DFT-r2SCAN run on Li2CuO2 (Immm) finished: E_f = -1.6 eV atom⁻¹ [experimental value: formation enthalpy = -778.2 kJ/mol (powder, 298 K, oxide melt drop solution calorimetry)]